Calculated properties

crystal & space group & case & functional & result & measured \\
\hline
YbTlSSe & R3m & - & GGA-PBEsol & a-axis lattice constant 4.021 angstrom; c-axis length 21.72 angstrom & - \\
ordered Cd₀.₅Zn₀.₅Te & R3m & Al-on-Cd substitution (Al_Cd), doped with 25% aluminum & r²SCAN & a-axis lattice constant 4.457 angstrom; c-axis length 22.15 angstrom; mean distance between the dopant and its 4 nearest neighbours 2.713 angstrom; relative variation of the volume per atom -0.251 % & - \\
BiAl₃O₆ & R3 & Ge-on-Bi substitution (Ge_Bi), substitution level 1/4 & GGA-PBE & a-axis lattice constant 5.106 angstrom; c-axis length 13.53 angstrom; mean distance between the dopant and its 6 nearest neighbours 2.202 angstrom; relative variation of the volume per atom -1.712 % & - \\
LaYAl₂O₆ & R32 & - & GGA-PBE & a-axis lattice constant 5.364 angstrom; c-axis length 13.01 angstrom & - \\
CoAl & P6₃/mmc & - & GGA-PBEsol & a-axis lattice constant 2.681 angstrom; c-axis length 7.651 angstrom & - \\
Cd3BeS3Se & R3m & Cl substituting for Se, 1 in 4 & r²SCAN & a-axis lattice constant 7.990 angstrom; c-axis length 10.05 angstrom; mean separation between the doped site and its nearest neighbour (NN) 2.218 angstrom; relative variation of the volume per atom 0.727 % & - \\
6H-ZnSe & P63mc & In substituting for Zn (site 1 of 3), 1 in 18 & GGA-PBEsol & a-axis lattice constant 4.015 angstrom; c-axis length 19.68 angstrom; mean distance between the dopant and its 4 nearest neighbours 2.676 angstrom; relative variation of the volume per atom 2.450 % & - \\
Na₂O & Fm3̄m & - & r²SCAN & a-axis lattice constant 5.498 angstrom & a = 5.55 Å (fluorite, X-ray diffraction) \\
ordered Cd₀.₅Zn₀.₅S₀.₇₅Se₀.₂₅ & P3m1 & Li-on-Zn substitution (Li_Zn) (site 1 of 2), substitution level 1/8 & GGA-PBEsol & a-axis lattice constant 3.964 angstrom; c-axis length 13.32 angstrom; mean distance between the dopant and its 4 nearest neighbours 2.419 angstrom; relative variation of the volume per atom -0.345 % & - \\
ordered Ge₀.₂Si₀.₈ & Cm & - & r²SCAN & a-axis lattice constant 12.85 angstrom; b-axis length 3.877 angstrom; c-axis length 9.490 angstrom; β angle of the conventional unit cell 119.5 ° & - \\
Pb₂SnSe₃ & P2/m & - & GGA-PBEsol & a-axis lattice constant 6.037 angstrom; b-axis length 6.068 angstrom; c-axis length 9.553 angstrom & - \\
Te₂Se & P1 & Sb-on-Te substitution (Sb_Te), substitution level 1/18 & GGA-PBE & a-axis lattice constant 4.494 angstrom; b-axis length 4.386 angstrom; c-axis length 5.680 angstrom; mean distance between the dopant and its 2 nearest neighbours 2.789 angstrom; relative variation of the volume per atom -1.786 % & - \\
TiPtSi & Pnma & - & GGA-PBE & a-axis lattice constant 6.371 angstrom; b-axis length 3.816 angstrom; c-axis length 7.395 angstrom; ρ 10.01 g/cm^3; mean nearest-neighbour distance 2.484 angstrom; shortest interatomic distance 2.402 angstrom & a = 6.336, b = 3.802, c = 7.337 Å (powder XRD, on the paper's own axes) \\
LaOI & P4/nmm & - & PBE+D3(BJ) & a-axis lattice constant 4.144 angstrom; c-axis length 8.992 angstrom; ρ 6.061 g/cm^3; mean nearest-neighbour distance 2.751 angstrom; average spacing between adjacent layers 8.992 angstrom & a = 4.144, c = 9.126 Å (PbFCl type) \\
cubic perovskite CsSnF₃ & - & - & GGA-PBEsol & a-axis lattice constant 4.706 angstrom; ρ 4.918 g/cm^3; mean nearest-neighbour distance 2.548 angstrom; mean nearest-neighbour (NN) distance of tin for a coordination number of 6 2.353 angstrom & - \\
B1 PbTe & - & Bi-on-Pb substitution (Bi_Pb), substitution level 1/16 & GGA-PBE & a-axis lattice constant 6.564 angstrom; mean distance between the dopant and its 6 nearest neighbours 3.222 angstrom; relative variation of the volume per atom -0.248 % & - \\